Compound, Symmetry, Case, expt., Method, Remark, Result
Ga3PAs2, "P3m1, no. 156", -, -, r2SCAN, -, calculated electronic band gap 1.04 eV
wurtzite SiGe, -, -, -, r2SCAN, -, heat of formation 0.04 eV per atom
HfVN2, P4/mmm, -3.6% uniaxial strain along [100], -, PBE, not the ground state, net magnetic moment μ 0.35 μB/atom
WMoS4, -, sheet, -, LDA, -, unit-cell edge length a 3.127 Å; b lattice parameter 5.417 Å; mean distance to the closest neighbouring atom 2.385 Å; thickness between the outermost atoms 3.119 Å; minimum distance from S to its nearest neighbors 2.383 Å; maximum distance from S to its first-shell neighbors 2.388 Å
strontium hafnium oxide (SrHfO3), "P4mm, no. 99", -, "SrHfO3 (Pnma): band gap 6.1 eV (film, spectroscopic ellipsometry)", r²SCAN+rVV10, doubtful, calculated Eg (direct) 4.656 eV
BaGeSi, "R3m, no. 160", -, -, PBE, -, mean atomic volume 28.8 Å^3/atom
Cs3Cu2FeF9, "P4/mmm, no. 123", -, -, PBE+U, -, mean atomic volume 17.3 Å^3/atom
TiGeSi2O8, "Immm, no. 71", -1% biaxial strain parallel to (100), -, MACE-MPA-0 (machine-learned potential), -, mean atomic volume 8.9 Å^3/atom
Au2CuSn3, "C2/m, no. 12", -, -, PBE, -, density of states N(E) averaged over approximately EF ± 0.4 eV 0.355 states/eV per atom
HfTi3O8, "Fmm2, no. 42", under 3 GPa, -, PBE, -, mean atomic volume 25.7 Å^3/atom
La2FeP2Se, "P-6m2, no. 187", -, -, PBEsol, -, "theoretical density 4.413 g/cm3; mean distance to the closest neighbouring atom 2.559 Å; unit-cell edge length a 4.370 Å; cell parameter along the c axis 10.80 Å; ⟨dNN⟩ (Fe site, 2-fold coordination) 2.173 Å"
cubic CoZrF6, Fm-3m, -, volume 15.93 Å³/atom (diffraction), LDA, -, mean atomic volume 15.5 Å^3/atom
Ag5AuSn2, Amm2, -, -, PBEsol, -, mean atomic volume 18.2 Å^3/atom
La2CrN2O2, P-6m2, at 3 GPa, -, PBEsol, -, unit-cell edge length a 3.410 Å; cell parameter along the c axis 9.651 Å; theoretical density 6.660 g/cm3; mean distance to the closest neighbouring atom 2.148 Å
PbSi3C4, "Amm2, no. 38", atomic ordering with Amm2 symmetry, -, PET-OMAD-S (machine-learned potential), -, mean atomic volume 12.1 Å^3/atom
zinc monoxide (ZnO), "P42/mnm, no. 136", -, "ZnO (P63mc): Young's modulus 120 GPa (303 K); ZnO (wurtzite, P63mc): shear modulus 45 GPa", vdW-DF, -, modulus of rigidity (Hill average) 40.09 GPa; Young's modulus (Voigt–Reuss–Hill average) 108.5 GPa; total energy per atom referenced to the zinc-blende (B3) structure 15.98 meV per atom
Cd3F2Br2Cl2, "Fmmm, no. 69", -, -, HSE06@PBE, -, calculated Eg (direct) 3.335 eV
Cu2O, Pn-3m, -, "band gap 2.17 eV (300 K, direct)", HSE03, -, calculated electronic band gap 1.83 eV
dicopper tin trisulfide (Cu2SnS3), "Cm, no. 8", atomic ordering with Cm symmetry, -, PBEsol, -, density of states N(E) averaged over approximately EF ± 0.4 eV 0.353 states/eV per atom
hercynite (ferrous aluminate), -, +2.25% biaxial strain parallel to (001), unstrained FeAl2O4 (Fd-3m): volume 9.69 Å³/atom (diffraction), PET-OMat-S (machine-learned potential), -, mean atomic volume 10.1 Å^3/atom
Sn3PbGe4Si4, "Cm, no. 8", under uniaxial strain of -0.5% in the [010] direction, -, r2SCAN, -, mean atomic volume 25.8 Å^3/atom
hafnium titanate (HfTiO4), "R-3m, no. 166", -, HfTiO4 (Pbcn): density 7.21 g/cm³, PBEsol, -, "theoretical density 8.159 g/cm3; mean distance to the closest neighbouring atom 2.069 Å; unit-cell edge length a 3.497 Å; cell parameter along the c axis 33.48 Å; ⟨dNN⟩ (Ti site, 8-fold coordination) 2.089 Å"
PtNi2, P2/m, +1% biaxial strain in the (001) plane, -, PBEsol, -, calculated electronic band gap 0.00 eV
LaPdGa6, "P4/mmm, no. 123", -3.6% biaxial strain parallel to (110), "unstrained LaPdGa6 (P4/mmm): a = 4.376, c = 7.923 Å (single crystal, single-crystal X-ray diffraction)", PBE, -, unit-cell edge length a 4.459 Å; cell parameter along the c axis 7.709 Å; theoretical density 7.214 g/cm3; mean distance to the closest neighbouring atom 2.630 Å; minimum distance from Pd to its nearest neighbors 2.592 Å; maximum distance from Pd to its first-shell neighbors 2.592 Å
MgCd3S2Se2, "Amm2, no. 38", "+2.4% biaxial strain parallel to (010), zero out-of-plane strain", -, PBEsol, -, calculated Eg (direct) 0.922 eV
Ir2GeSi, "Pmn21, no. 31", -, -, LDA, doubtful: it includes the strain energy of another functional's geometry, heat of formation -0.48 eV per atom
Li4TiCO6, "C2, no. 5", -, -, PBE0, -, calculated Eg (direct) 6.897 eV
GaAlN2, "P3m1, no. 156", -1.2% biaxial strain parallel to (0001), -, PBE, -, calculated electronic band gap 2.59 eV
CoCuGa2, Pmn21, -, -, PBEsol, doubtful: it includes the strain energy of another functional's geometry, heat of formation -0.15 eV per atom
Mg2Cu2SiGeO8, "Imm2, no. 44", +1.2% biaxial strain parallel to (100), -, PBEsol, -, net magnetic moment μ 0.14 μB/atom
La4Ti3O12, "R-3, no. 148", -, volume 12.33 Å³/atom (diffraction), PBE, -, mean atomic volume 12.6 Å^3/atom
CdMn5Te6, C2/m, -, -, MACE-MPA-0 (machine-learned potential), doubtful: it relaxed to a cell whose proportions differ from the given one's by over 8%, mean atomic volume 25.4 Å^3/atom